According to PBEsol, ScGe2TaO6 (Pmm2) has a volume per atom of 13.2 Å³/atom.
According to PBEsol, HfTa5C6 (P-3m1) (-1.2% uniaxial strain along [0001]) has a volume per atom of 11.1 Å³/atom.
At the PBEsol level, HfZrCN (P2/m) (started as P2/m (form 1)) shows a volume per atom of 12.0 Å³/atom.
According to PET-MAD-S 1.6 (machine-learned potential), ScInB2O6 (R-3) (+2.4% uniaxial strain along [1-100]) has a volume per atom of 10.3 Å³/atom.
At the GFN1-xTB (tight binding) level, Si2C3 (R3m) (at 1.5 GPa) shows a volume per atom of 10.3 Å³/atom.
At the PET-OMat-S (machine-learned potential) level, Ge3Sn3N8 (R3) shows a volume per atom of 13.6 Å³/atom.
At the PET-OMAD-S (machine-learned potential) level, K5SCl3 (P-62m) shows a volume per atom of 41.6 Å³/atom.
According to PBE, K2NiF4-type Sr2MoO4 has a volume per atom of 14.5 Å³/atom.
Experiment gives CaF2 (Fm-3m) a volume of 13.59 Å³/atom (diffraction). According to PBE, CaF2 (Fm-3m) has a volume per atom of 13.9 Å³/atom.
According to rSCAN, Hg2SeS (P-4m2) (-3.6% biaxial strain in the (100) plane) has a volume per atom of 26.9 Å³/atom.
At the r2SCAN level, In2Ga3Al3N8 (Pm) (-1% biaxial strain in the (001) plane) shows a volume per atom of 11.9 Å³/atom.
According to PBE, FeIrNi2 (Pmm2) (at 6 GPa) has a volume per atom of 11.8 Å³/atom.
At the PBE level, Hg2SeTe (P3m1) shows a volume per atom of 33.9 Å³/atom.
At the PBE+D3(BJ) level, SbAlPAs (P3m1) shows a volume per atom of 26.4 Å³/atom.
At the GFN1-xTB (tight binding) level, InGaAs2 (P3m1) (+1.5% biaxial strain in the (11-20) plane) shows a volume per atom of 25.6 Å³/atom.
According to PBE+D3(BJ), NbMoS4 (P-6m2) (+1% biaxial strain in the (0001) plane) has a volume per atom of 18.3 Å³/atom.
According to PBE, YSc5N6 (C2/m) has a volume per atom of 12.1 Å³/atom.
According to PBEsol, InAl3O6 (R3) (+1.5% biaxial strain in the (10-10) plane) has a volume per atom of 9.7 Å³/atom.
At the SevenNet-l3i5 (machine-learned potential) level, Li2YInO4 (I-4m2) shows a volume per atom of 12.2 Å³/atom.
According to PET-OMAD-S (machine-learned potential), PbCd4Se5 (Imm2) (+1.5% biaxial strain in the (010) plane) has a volume per atom of 30.3 Å³/atom.
According to PBEsol, ScCuSTe (Pmm2) (-2% uniaxial strain along [001]) has a volume per atom of 20.5 Å³/atom.
At the r2SCAN level, Zn5S3SeTe (Imm2) (-1.5% biaxial strain in the (001) plane) shows a volume per atom of 21.5 Å³/atom.
At the LDA level, Hf2BO (R-3m) shows a volume per atom of 12.3 Å³/atom.
In the lab, Co2SiO4 (Pnma) shows a volume of 10.56 Å³/atom (diffraction). According to PET-OMat-S (machine-learned potential), Co2SiO4 (Fd-3m) has a volume per atom of 9.8 Å³/atom.